DFT results

InTiAs2 in #156
functional: PET-OMat-S (machine-learned potential)
E_f: -0.21 eV/atom

K2PO3F in #62
functional: PET-OMat-S (machine-learned potential)
mean atomic volume: 17.2 Å3/atom
experiment: volume 16.29 Å³/atom (diffraction)